{"formula": "BaAg2S2", "sg": "#164", "xc": "PBEsol", "unit-cell parameter a [Å]": 4.300, "lattice parameter c [Å]": 7.120, "crystal density [g/cc]": 6.076, "average distance from each atom to its closest neighbor [Å]": 2.708, "expt.": "a = 4.386, c = 7.194 Å (diffraction)"}
{"formula": "Nb4VN5", "sg": "#187", "xc": "PBEsol", "unit-cell parameter a [Å]": 2.899, "lattice parameter c [Å]": 14.05, "crystal density [g/cc]": 8.000, "average distance from each atom to its closest neighbor [Å]": 2.175, "minimum first-shell distance around Nb [Å]": 2.202, "distance from niobium to the furthest atom in its first coordination sphere [Å]": 2.208}
{"formula": "Ce2LaO3", "sg": "#164", "xc": "PBEsol", "unit-cell parameter a [Å]": 3.512, "lattice parameter c [Å]": 8.641, "crystal density [g/cc]": 8.403, "average distance from each atom to its closest neighbor [Å]": 2.469}
{"formula": "Ga5AlN2P4", "sg": "#8", "case": "-2% axial strain in the [010] direction", "xc": "PBEsol", "unit-cell parameter a [Å]": 13.60, "b [Å]": 3.548, "lattice parameter c [Å]": 8.607, "crystal density [g/cc]": 4.381, "average distance from each atom to its closest neighbor [Å]": 2.123, "minimum first-shell distance around N [Å]": 1.971}
{"formula": "RbCoRe2O8", "sg": "#164", "xc": "PBE+U", "unit-cell parameter a [Å]": 5.839, "lattice parameter c [Å]": 7.639}
{"formula": "Pt4S3Se5", "sg": "P3m1", "xc": "rev-vdW-DF2", "unit-cell parameter a [Å]": 3.708, "lattice parameter c [Å]": 19.80, "crystal density [g/cc]": 8.956, "average distance from each atom to its closest neighbor [Å]": 2.482}
{"formula": "elpasolite Rb2NaFeF6", "xc": "PBE", "unit-cell parameter a [Å]": 8.614, "crystal density [g/cc]": 3.780, "average distance from each atom to its closest neighbor [Å]": 2.225, "expt.": "a = 8.462 Å (single crystal, 293 K, single-crystal X-ray diffraction)"}
{"formula": "Bi2Sb4SeTe8", "sg": "#8", "xc": "r²SCAN+D3(BJ)", "unit-cell parameter a [Å]": 22.32, "b [Å]": 4.292, "lattice parameter c [Å]": 11.43, "crystal density [g/cc]": 6.756, "average distance from each atom to its closest neighbor [Å]": 2.991, "conventional unit-cell parameter β [deg]": 115.8}